compound & space group & case & method & remark & result & experiment \\
\hline
half-Heusler TiNiSn & - & at p = 7.5 GPa & GGA-PBE & - & hole mass (harmonic mean over directions) 0.916 m_e & - \\
NaTaN₂ (sodium tantalum nitride) & No. 166 & - & GGA-PBEsol & without LO-TO splitting & top optical phonon 665 cm-1 & - \\
Cs₃NaF₄ (cesium sodium fluoride) & No. 221 & - & GGA-PBE & - & elastic Debye temperature 184.1 K & - \\
rhombohedral Al4C3 & R-3m & - & r²SCAN & - & mean electron mass 0.35 m_e & - \\
wurtzite ZnS & P63mc & - & DFT-LDA & - & mean electron mass 0.17 m_e & electron mass = 0.28 m_e (experimental value quoted from Madelung's 1992 compilation) \\
CuAl2-type AgIn₂ & - & at p = 1 GPa & GGA-PBEsol & - & lattice constant a 6.762 Å; lattice constant c 5.634 Å; density 8.703 g/cm³; mean distance to the nearest neighbour 2.885 Å; shortest distance from In to its first shell of neighbours 2.919 Å; longest distance from In to its first shell of neighbours 3.616 Å & AgIn2 (CuAl2 type, I4/mcm) at ambient pressure: a = 6.883, c = 5.615 Å \\
Ta & Im-3m & +1.5% biaxial strain in the (001) plane, other dimensions held & r²SCAN & - & resistivity from phonons at 300 K (in the basal plane) 16.63 μΩ cm; resistivity from phonons at 300 K (along c) 16.16 μΩ cm; electron-phonon coupling constant λ 1.088; electrons' mean free path at 300 K 3.034 nm & unstrained Ta (Im-3m): electron–phonon coupling constant = 0.65 (by McMillan's formula, from Tc and Debye temperature, mu* = 0.13); unstrained Ta (bcc, Im-3m): resistivity = 12.5 μΩ cm (293 K), resistivity = 13.1 μΩ cm \\
NiCoSi₂ (nickel cobalt silicide) & No. 123 & cell parameters taken from RuCoSi₂ & GGA-PBEsol & - & mean distance to the nearest neighbour 2.450 Å; mean distance from the Ni site to its 14 nearest neighbours 2.629 Å & - \\
LiGaSe₂ (lithium gallium selenide) & No. 122 & - & GGA-PBEsol & - & elastic Debye temperature 234.8 K & - \\
ZrSc3N4 & Pm-3m & - & GGA-PBE & - & energy of formation -1.94 eV/atom & - \\
LiF (lithium fluoride) & No. 225 & at p = 6 GPa & HSE & - & calculated band gap 12.32 eV & LiF (Fm-3m) at ambient pressure: band gap = 13.7 eV (single crystal, direct) \\
Hf₄CN₃ & No. 221 & cell parameters taken from Ti₄CN₃ & GGA-PBEsol & - & mean distance to the nearest neighbour 2.112 Å; mean distance from the Hf site to its 6 nearest neighbours 2.112 Å & - \\
C & R-3m & at 4 GPa & DFT-LDA & - & calculated band gap 0.00 eV & C (diamond, Fd-3m) at ambient pressure: band gap = 5.4 eV (300 K) \\
MgB₂SnO₆ & No. 148 & - & PBE0@PBE & - & calculated band gap 6.53 eV & - \\
B1 HfN & - & +1.6% uniaxial deformation along [110], cell otherwise fixed & r²SCAN & without LO-TO splitting & top optical phonon 492 cm-1 & - \\
InAlP2 & P-4m2 & - & GGA-PBEsol & - & calculated smallest direct gap 1.328 eV & Al0.5In0.5P (alloy, F-43m): smallest direct gap = 2.69 eV (film, 5 K) \\